{"formula": "wurtzite boron nitride", "case": "uniaxially strained by +1.2% along [1-100]", "xc": "GFN1-xTB (tight binding)", "cell volume per atom [Å³/atom]": 6.0, "expt.": "unstrained BN (F-43m): volume = 5.91 Å³/atom (diffraction)"}
{"formula": "YFe2B", "sg": "P6222", "xc": "PBE", "cell volume per atom [Å³/atom]": 13.8}
{"formula": "InWO3", "sg": "Pm-3m", "xc": "PBE+rVV10L", "cell volume per atom [Å³/atom]": 12.8}
{"formula": "hcp Pd", "sg": "P63/mmc", "xc": "rev-vdW-DF2", "cell volume per atom [Å³/atom]": 15.2, "expt.": "Pd (Fm-3m): volume = 14.71 Å³/atom (diffraction)"}
{"formula": "Ru4SnSi3", "sg": "R3", "xc": "r2SCAN", "cell volume per atom [Å³/atom]": 14.2}
{"formula": "GaAlNP", "sg": "R3m", "xc": "PBE", "cell volume per atom [Å³/atom]": 15.9}
{"formula": "HfGeSi2O8", "sg": "P2", "xc": "PBEsol", "cell volume per atom [Å³/atom]": 10.3}
{"formula": "WS3 (tungsten trisulfide)", "sg": "Pm-3m", "xc": "SevenNet-0 (machine-learned potential)", "cell volume per atom [Å³/atom]": 25.3}
{"formula": "α-silicon nitride", "sg": "P31c", "xc": "PET-OMat-S (machine-learned potential)", "cell volume per atom [Å³/atom]": 10.7, "expt.": "volume = 10.49 Å³/atom (diffraction)"}
{"formula": "CrTiCAs", "sg": "R3m", "xc": "PW91", "cell volume per atom [Å³/atom]": 12.6}
{"formula": "FePtPdNi", "sg": "Pmmm", "case": "(010)-plane biaxial strain: -3%", "xc": "PBEsol", "cell volume per atom [Å³/atom]": 12.7}
{"formula": "RuIr", "sg": "R-3m", "xc": "PBEsol", "cell volume per atom [Å³/atom]": 13.7}
{"formula": "TiFeO3", "sg": "Cmcm", "xc": "SevenNet-l3i5 (machine-learned potential)", "cell volume per atom [Å³/atom]": 10.1, "expt.": "TiFeO3 (R-3): volume = 10.53 Å³/atom (diffraction)"}
{"formula": "Mg2CdZnO4", "sg": "P4/mmm", "case": "uniaxially strained by +2% along [110]", "xc": "PBE", "cell volume per atom [Å³/atom]": 11.2}
{"formula": "ZrRuN2", "sg": "R-3m", "case": "uniaxially strained by -3% along [11-20]", "xc": "SevenNet-0+D3(BJ) (machine-learned potential)", "cell volume per atom [Å³/atom]": 10.7}
{"formula": "Pb2MgSeTe2", "sg": "P3m1", "case": "at p = 3 GPa", "xc": "r²SCAN+D3(BJ)", "cell volume per atom [Å³/atom]": 27.9}